Computed values

| formula | space group | case | functional | result | experimental value |
|---|---|---|---|---|---|
| silica | I-43m, #217 | - | DFT (r2SCAN) | mean atomic volume 19 Å^3/atom | SiO2 (P3221): volume = 12.55 Å³/atom (diffraction) |
| Lu5Y5Pt8Cu2Sn2Sb8 | I-4 | temperature: 300 | Boltzmann equation in r²SCAN | mode-averaged phonon linewidth normalized by frequency at room temperature with the r2SCAN meta-GGA 0.9 % | - |
| Ba4Bi2HgZnO12 | R-3 | - | DFT (r2SCAN) | mean atomic volume 15 Å^3/atom | - |
| NaCs2Sb | R3m, #160 | - | r²SCAN+rVV10 | computed smallest direct band-gap energy E_g,dir 1.23 eV | - |
| Sn2PbS5 | Pnma, #62 | - | hybrid DFT (HSE06) | computed smallest direct band-gap energy E_g,dir 1.45 eV; bandgap calculated with spin–orbit coupling (SOC) 1.11 eV | - |
| Be4CuSc | Cmmm, #65 | - | DFT (PBEsol) | mass density 3.71 g/cm^3; decomposition energy (negative if stable) -2 meV per atom; total density of states (TDOS) at E_F 0.36 per eV per atom | - |
| TiZrCN | R3m, #160 | - | DFT (r2SCAN) | magnetic moment 0.0 μB/atom | - |
| V3SbO10 | Pc, #7 | - | r²SCAN+rVV10 | heat of formation -2.2 eV atom⁻¹ | - |
| InGaSe3 | P3m1 | - | r²SCAN+rVV10 | elastic shear modulus 20 GPa; modulus of elasticity 51 GPa | - |
| LuCuAl4 | I4/mmm | (118) surface | DFT (r2SCAN) | specific surface energy 1.3 J/m2 | - |
| YRu2 | Fd-3m | - | DFT (r2SCAN) | mass density 9.12 g/cm^3; decomposition energy (negative if stable) 27 meV per atom; cohesive energy per atom 5.86 eV atom⁻¹; total density of states (TDOS) at E_F 0.86 per eV per atom | - |
| Cd2SiTe4 | I-4 | - | a fit to the RPA's screening (on r²SCAN's bands) | inverse screening radius 1.16 Å⁻¹ | - |